When CeS (space group Fm-3m) is calculated with revTPSS, the lattice parameter a is 5.654 Å. Experimentally, CeS (Fm-3m) has a = 5.776 Å (B1).

We ran optB88-vdW on TiAu2 (space group I4/mmm) and found that its lattice parameter a is 3.462 Å and its lattice parameter c is 8.602 Å. Experimentally, it has a = 3.43 Å.

When zinc-blende ZnTe is calculated with HSEsol, the lattice parameter a is 6.074 Å. As measured, it has a = 6.101 Å (zincblende, 298 K).

When frankdicksonite (BaF2) is calculated with DFT-r2SCAN, the lattice parameter a is 6.226 Å. Experimentally, BaF2 (Fm-3m) has a = 6.2 Å (fluorite type).

When LaCuOS (space group P4/nmm) is calculated with DFT-r2SCAN, the lattice parameter a is 3.980 Å and the lattice parameter c is 8.536 Å. In the lab, it shows a = 3.996, c = 8.517 Å (diffraction).

When kieserite-type FeSO4·H2O is calculated with r2SCAN+U, the lattice parameter a is 6.983 Å, the unit-cell edge length b is 7.675 Å, the lattice parameter c is 7.635 Å and the interaxial angle β is 116.04 deg. Experimentally, it has a = 7.086, b = 7.554, c = 7.78 Å (monoclinic kieserite type (alpha), single crystal, 293 K, C2/c setting, single-crystal XRD, on the paper's own axes).

We ran AM05 on CeRu2Si2 (space group I4/mmm) and found that its lattice parameter a is 4.148 Å and its lattice parameter c is 9.588 Å. As measured, it has a = 4.197, c = 9.797 Å (body-centred tetragonal ThCr2Si2 type, diffraction).

When cerussite (PbCO3) (space group Pnma) is calculated with BLYP, the lattice parameter a is 6.445 Å, the unit-cell edge length b is 5.291 Å and the lattice parameter c is 8.642 Å. In experiments on PbCO3 (Pnma), a = 5.19 Å (oP20, on the paper's own axes).

When mullite-type Bi2Ga4O9 is calculated with PBE0, the lattice parameter a is 7.987 Å, the unit-cell edge length b is 8.318 Å and the lattice parameter c is 5.912 Å. Measurements on it find a = 7.93, b = 8.31, c = 5.92 Å (diffraction, on the paper's own axes).

When MoI2 (space group Cmce) is calculated with BLYP (remark: it relaxed far from the starting structure), the lattice parameter a is 19.203 Å, the unit-cell edge length b is 13.330 Å and the lattice parameter c is 13.328 Å. In the lab, it shows a = 15.803, b = 12.562, c = 12.562 Å (diffraction, on the paper's own axes).

We ran r2SCANh on TiNi austenite and found that its lattice parameter a is 3.014 Å. As measured, it has a = 2.996 Å (cubic, X-ray diffraction).

We ran DFT (LDA) on Sr2SnSe5 (space group P21212) and found that its lattice parameter a is 11.905 Å, its unit-cell edge length b is 16.160 Å and its lattice parameter c is 8.408 Å. As measured, it has a = 12.057, b = 16.583, c = 8.639 Å (293 K, diffraction, on the paper's own axes).

When titanite-type CaSi2O5 is calculated with AM05, the lattice parameter a is 6.382 Å, the unit-cell edge length b is 8.398 Å, the lattice parameter c is 6.593 Å and the interaxial angle β is 113.61 deg. Experimentally, it has a = 6.342 Å (single crystal, single-crystal X-ray diffraction at room pressure, on the paper's own axes).

We ran DFT-PBEsol on PbCuAsS3 (space group Pmn21) and found that its lattice parameter a is 7.584 Å and its unit-cell edge length b is 7.969 Å. Experiment gives PbCuAsS3 (Pmn21) a = 7.634, b = 8.076, c = 8.737 Å (diffraction, on the paper's own axes).

We ran DFT (LDA) on spinel CuRh2S4 (space group Fd-3m) and found that its lattice parameter a is 9.639 Å. As measured, CuRh2S4 (Fd-3m) has a = 9.79 Å (spinel).

When cubic BaTiO3 (space group Pm-3m) is calculated with DFT-r2SCAN, the lattice parameter a is 4.006 Å. As measured, it has a = 4 Å (cubic perovskite, approximate).

When B1 CdO is calculated with PBE0, the lattice parameter a is 4.704 Å. Experimentally, it has a = 4.698 Å (cubic).

When calcite CaCO3 (space group R-3c) is calculated with r2SCAN+D3, the lattice parameter a is 4.994 Å and the lattice parameter c is 16.849 Å. Experiment gives it a = 4.991, c = 17.072 Å (calcite, powder XRD Rietveld).

When chalcopyrite CuFeS2 is calculated with DFT (LDA), the lattice parameter a is 5.035 Å and the lattice parameter c is 10.024 Å. Experiment gives it a = 5.29, c = 10.422 Å (chalcopyrite, tetragonal, 300 K, powder neutron diffraction).

We ran DFT-HSE06 on 3R-ZrCl2 (space group R3m) and found that its lattice parameter a is 3.387 Å and its lattice parameter c is 22.328 Å. Measurements on ZrCl2 (R3m) find a = 3.382, c = 19.378 Å (3-layer polytype, single crystal, single-crystal X-ray diffraction).

We ran vdW-DF2 on rhodochrosite (MnCO3) (space group R-3c) and found that its lattice parameter a is 4.866 Å and its lattice parameter c is 15.954 Å. Measurements on MnCO3 (R-3c) find a = 4.777, c = 15.664 Å (calcite type (rhodochrosite), 299 K, X-ray diffraction).

When orthorhombic I is calculated with vdW-DF-cx, the lattice parameter a is 7.232 Å, the unit-cell edge length b is 4.454 Å and the lattice parameter c is 9.646 Å. In the lab, it shows a = 4.79 Å (oC8, on the paper's own axes).

We ran DFT-PBEsol on antifluorite K2O (space group Fm-3m) and found that its lattice parameter a is 6.332 Å. Experimentally, it has a = 6.41 Å (C1).

We ran rev-vdW-DF2 on Cd4As2Br3 (space group Pa-3) and found that its lattice parameter a is 12.725 Å. In the lab, Cd4As2Br3 (Pa-3) shows a = 12.625 Å (150 K, diffraction).